At the TASK level, Mn₂Al₅Cd₇ (#5) shows a magnetization M of 0.47 μ_B/atom.
At the vdW-DF-cx level, the (11-20) surface of CoPt2Ni (R-3m) (8.0 Å film) shows a magnetization M of 0.86 μ_B/atom.
At the HSE06 level, a film, in (010) orientation, of PtNi₂ (thickness of about 11 Å, with substitution of the outermost Ni by Pd) (remark: doubtful: the cells may be in different spin or electronic states, so their differences needn't come from the stated change) shows a magnetization M of 0.68 μ_B/atom.
According to r²SCAN, CoCu5Pd3 (Imm2) has a magnetization M of 0.29 μ_B/atom.
According to r²SCAN, Mg₂NiCoSb₂ (#72) has a magnetization M of 0.24 μ_B/atom.
According to GGA-PBEsol, Heusler Co2MnGa (Fm-3m) has a magnetization M of 1.02 μ_B/atom. As measured, it has a saturation moment per atom of 1.012 μB (L21 full Heusler (Cu2MnAl type), magnetometry).
At the GGA-PBEsol level, Mn₃PtNi₄ (#65) shows a magnetization M of 1.53 μ_B/atom.
According to r²SCAN, the (101) surface of BaFe2Si2 (I4/mmm) (11.4 Å film) has a magnetization M of 0.78 μ_B/atom.
According to WC, the MgSc₂Co (110) surface (#123) (thickness t = 6.6 Å) has a magnetization M of 0.00 μ_B/atom.
At the r²SCAN level, the calcium iridate (110) surface (#63) (thickness t = 12.1 Å) (remark: doubtful) shows a magnetization M of 0.18 μ_B/atom.
At the r²SCAN level, a film, in (110) orientation, of IrCoCuAl (~8 Å thick) shows a magnetization M of 0.46 μ_B/atom.
According to r²SCAN, the FeIrCo₄ (110) surface (#47) (thickness t = 6.2 Å) (remark: not the ground state) has a magnetization M of 1.84 μ_B/atom.
At the HSE06 level, Cr₂Ga₂Se₅S (#8) shows a magnetization M of 0.60 μ_B/atom.
At the GGA-PBEsol level, Zn₂Al₃MnS₈ (#166) shows a magnetization M of 0.15 μ_B/atom.
At the r²SCAN+rVV10 level, o-LuFeO₃ shows a magnetization M of 1.00 μ_B/atom. In the lab, LuFeO3 (Pnma) shows a saturation moment per atom of 0.0108 μB (orthoferrite, in a saturating field, weak ferromagnetic moment of canted antiferromagnet).
According to HSE06, a film, in (100) orientation, of Mn₂Ga₅ (thickness of about 9 Å, with substitution of the outermost Ga by Sn) has a magnetization M of 0.98 μ_B/atom.
According to GGA-PBEsol, λ-manganese(IV) oxide (remark: not the ground state) has a magnetization M of 1.00 μ_B/atom.
According to GGA-PBEsol, Ta₅VPt₂ (#115) has a magnetization M of 0.06 μ_B/atom.
According to HSE06, a film, in (100) orientation, of HfNb₂Si₂ (about 10 Å thick, orientation given in the ordered crystal's axes, with titanium in place of the outermost niobium) has a magnetization M of 0.25 μ_B/atom.
According to GGA-PBEsol, the (100) surface of Fe2TlSe2 (I4/mmm) (3.6 Å film) has a magnetization M of 1.13 μ_B/atom.
At the r²SCAN level, Li₄MgCdCo₂N₄ (#6) (remark: not the ground state) shows a magnetization M of 0.50 μ_B/atom.
At the WC level, a film, in (001) orientation, of manganese disilicide (thickness of about 15 Å, with substitution of the outermost Si by Au) shows a magnetization M of 0.42 μ_B/atom.
At the r²SCAN level, the RuNi₂Cu (112̄0) surface (#160) (thickness t = 6.4 Å) (remark: doubtful) shows a magnetization M of 0.61 μ_B/atom.
At the GGA-PBEsol level, the Rh₅Ni₄ (101) surface (#139) (thickness t = 6.6 Å) shows a magnetization M of 0.35 μ_B/atom.